Calculated properties

Crystal, Space group, System, measured, Functional, Remark, Theoretical smallest direct gap [eV]
TiO2(B), C2/m, "(001) surface, 12.7 Å film", "bulk TiO2 (anatase, I41/amd): smallest direct gap 3.5 eV", HSE03, -, 4.070
wolframite-type zinc tungsten oxide(001) surface, -, slab thickness = 7.5 Å, -, HSE06@PBE, -, 4.751
hexagonal ordered Si₀.₅Ge₀.₅(0001) surface, P-6m2, 6.5-Å-thick slab passivated with hydrogen, -, DFT-PBE, -, 1.222
tetragonal ordered Zr₀.₅Ti₀.₅O₂, I-4m2, -, "Zr0.5Ti0.5O2 (alloy, Pbcn): band gap 3.65 eV (diffuse reflectance at room temperature)", BLYP, -, 2.551
rock-salt magnesium monosulfide(001) surface, Fm-3m, slab thickness = 13.1 Å, -, DFT-PBE, -, 3.082
GeBi2Te4, R-3m, -, band gap 0.2 eV (0 K), DFT-HSE06, -, 0.887
β-GaAlO₃(100) surface, C2/m, slab thickness = 11.8 Å, "GaAlO3 (alloy, R-3c): band gap 6.45 eV (film, XPS energy-loss onset)", DFT-PBEsol, -, 2.842
tetragonal LiO₄I, I4₁/a, "ultrathin sheet, thickness of 3 layers", -, PBE0@PBE, -, 4.776
trigonal ordered Ga₀.₅Al₀.₅P₀.₅Sb₀.₅(11-20) surface, P3m1, slab thickness = 4.1 Å, -, HSE06+D3(BJ), -, 2.379
hexagonal InTe (indium(II) telluride), P-6m2, -, "InTe (tetragonal TlSe-type, I4/mcm): band gap 0.4 eV (77 K, scanning tunnelling spectroscopy)", HSE06@PBE, -, 0.714
ZnTe, F-43m, "(110) surface, 4.2 Å film", "bulk ZnTe (cubic, F-43m): band gap 2.26 eV (300 K)", DFT-HSE06, -, 3.331
In2AsSb, Pmn21, "(100) surface, 9.1 Å film", "InAs0.50Sb0.50 (alloy, zinc blende, F-43m): band gap 0.11 eV (film, 5 K, magneto-infrared transmission)", DFT-PBE, -, 0.753
BiSbSeTe2, R3m, "sheet, 2 layers", -, HSE06@PBE, -, 0.733
Ga3Se2S, Cm, "sheet, 2 layers", -, PBEsol+D3(BJ), -, 1.577
monoclinic YNbO₄ (yttrium orthoniobate), P2/c, "(001) slab, slab thickness = 8.0 Å", "bulk YNbO4 (monoclinic fergusonite, C2/c): band gap 4.55 eV (powder, UV-vis diffuse reflectance)", DFT-PBE, -, 3.603
zinc-blende mercury(II) selenide(110) surface, F-43m, slab thickness = 13.0 Å, bulk HgSe (F-43m): band gap 0.0 eV (zero-gap material), DFT-HSE06, -, 0.931
CuPt-ordered In₀.₅Al₀.₅P(11-20) surface, -, slab thickness = 8.0 Å, "In0.5Al0.5P (alloy, F-43m): smallest direct gap 2.69 eV (film, 5 K)", HSE06@PBE, -, 2.456
monoclinic ordered Mg₀.₈Zn₀.₂O(110) surface, C2/m, slab thickness = 5.6 Å, -, DFT-PBEsol, -, 1.521
orthorhombic Al₃As₂Sb(100) surface, Imm2, slab thickness = 6.2 Å, -, DFT-HSE06, -, 0.929
rhombohedral ordered Cd₀.₅Hg₀.₅Te(11-20) surface, R3m, slab thickness = 4.7 Å, -, DFT-HSE06, -, 2.284
tetragonal Sr₂GaTaO₆ (strontium gallium tantalate), I4/m, "(100) slab, slab thickness = 11.1 Å", -, HSE03, -, 4.491
hexagonal MgTe (magnesium telluride), P6₃mc, "(10-10) slab, slab thickness = 3.9 Å", bulk MgTe (F-43m): band gap 3.6 eV, PBE+D3, -, 2.899
rhombohedral YInTeSe, R3m, -, -, DFT-HSE06, -, 1.625
rhombohedral GeSb₂S₂Te₂, R3m, "ultrathin sheet, thickness of 2 layers", -, HSEsol, "doubtful: the step to a band edge, which was taken from another method's bands, may not hold here", 0.374